DFT results

* CoPdNi<sub>6</sub>Ge<sub>4</sub>Si<sub>4</sub> (space group Cm): LDA calculated band-gap energy 0.00 eV
* BiSbSeTe2 (space group R3m), sheet, 2 layers: LDA calculated band-gap energy 0.38 eV
* ZrSnS<sub>4</sub> (space group P2/m), two-dimensional (2D) nanosheet, 1 layer: rVV10 calculated band-gap energy 0.25 eV
* BaSrZrSnO6 (space group I-4): LDA calculated band-gap energy 3.99 eV
* FeNi<sub>3</sub>B<sub>2</sub>(110) surface (space group Fmm2), 5.4 Å film: PBEsol (remark: not the ground state) calculated band-gap energy 0.00 eV
* Rh2O3(II)-type alumina(100) surface, 7.1 Å film: r2SCAN calculated band-gap energy 4.67 eV; vs experiment: bulk Al2O3 (sapphire, R-3c): band gap = 8.86 eV (perpendicular orientation)
* TiGeO<sub>4</sub> (space group Cmmm): HSE03 calculated band-gap energy 2.53 eV
* α-PbO2-type SnO2 (space group Pbcn), (001) surface, 7.9 Å film: HSE06@PBE calculated band-gap energy 1.93 eV; vs experiment: SnO2 (Pbcn): band gap = 3.74 eV (film, optical transmission)